{"formula": "TiPd3", "sg": "#139", "observed": "TiPd3 (Pm-3m): volume = 13.94 Å³/atom (diffraction)", "xc": "DFT (r2SCAN)", "volume [Å³/atom]": 14.9}
{"formula": "Rh3InPb2", "sg": "#187", "xc": "r²SCAN+rVV10", "density [g/cm³]": 11.48, "cohesive energy [eV/atom]": 4.62, "states at Fermi level [per eV per atom]": 0.479}
{"formula": "GaGeSe", "sg": "#166", "xc": "optB86b-vdW", "energy of formation [eV/atom]": -0.36}
{"formula": "Na2BeSe2", "sg": "#72", "xc": "DFT (r2SCAN)", "electronic permittivity": 4.23}